With HSE06, we obtain for orthorhombic BaPtGaSn2 [Imm2, No. 44] a theoretical E_g of 0.0 eV.
Calculations on tetragonal BeInAlSe4 [I-4, No. 82] with DD-r²SCANH yield a theoretical E_g of 3.0 eV.
Calculations on TiSe2Br2 [C2/m] with HSE06+D3 yield a theoretical E_g of 1.8 eV.
With PBEsol, we obtain for tetragonal ordered In0.25Al0.75P [I-42m, No. 121] a theoretical E_g of 1.6 eV.
With HSEsol, we obtain for cubic CuIn4 [Pm-3m, No. 221] a theoretical E_g of 0.0 eV.
Calculations on rhombohedral LuAuO2 [R-3m, No. 166] with DD-RSH-CAM yield a theoretical E_g of 4.3 eV.
Calculations on hexagonal SrCu3Zn2 [P6/mmm, No. 191] (on the lattice of SrRh3Zn2) with r²SCAN yield a theoretical E_g of 0.0 eV.
Calculations on GeAsSe [C2/m] with DD-RSH-CAM yield a theoretical E_g of 1.1 eV.
With r²SCAN, we obtain for monoclinic TiAg2Al3 [Pm, No. 6] a theoretical E_g of 0.0 eV.
With rVV10, we obtain for triclinic I2Br [P1, No. 1] a theoretical E_g of 1.1 eV.
Calculations on tetragonal SrYPb4 [I-4m2, No. 119] with HISS yield a theoretical E_g of 0.0 eV.
Calculations on rhombohedral InCu3O2 [R-3m, No. 166] (at 10 GPa) with r²SCAN yield a theoretical E_g of 0.0 eV.
With LDA, we obtain for monoclinic Sr3Ca3Pt3AgAu2 [C2, No. 5] a theoretical E_g of 0.0 eV.
Calculations on tetragonal Al4Si [I4/m, No. 87] with SCAN+rVV10 yield a theoretical E_g of 0.0 eV.
Calculations on cubic HfAu3S4 [P-43m, No. 215] with mBEEF yield a theoretical E_g of 0.0 eV.
With HSE06, we obtain for Ga2Al3P3As2 [R3m] a theoretical E_g of 1.9 eV.
With RS-DDH, we obtain for Cu2O [Pn-3m] a theoretical E_g of 1.6 eV. As measured, it has a band gap of 2.2 eV (direct).
With optB88-vdW, we obtain for hexagonal HfSe [P6_3/mmc, No. 194] a theoretical E_g of 0.0 eV.
With PBEsol0, we obtain for tetragonal BeSe [P4_2/mnm, No. 136] (+1% uniaxial strain along [001]) a theoretical E_g of 4.3 eV. Measurements on unstrained BeSe (F-43m) find a band gap of 4.2 eV.
Calculations on orthorhombic CsMgAgTe2 [Cmme, No. 67] with r²SCAN+D3(BJ) yield a theoretical E_g of 2.6 eV.
Calculations on FePt2Ni [P4/mmm] with PBEsol+DMFT yield a theoretical E_g of 0.0 eV.
Calculations on orthorhombic K3Br2Cl [Cmcm, No. 63] with DD-r²SCANH yield a theoretical E_g of 7.9 eV.
With HSE06, we obtain for Ta2O5 [Cmmm] (+3% shear strain between [001] and [100]) a theoretical E_g of 3.7 eV. As measured, unstrained Ta2O5 (Amm2) has a band gap of 4.0 eV (powder, diffuse reflectance).
With r²SCAN, we obtain for tetragonal MoRh3Ga2 [P4/mmm, No. 123] a theoretical E_g of 0.0 eV.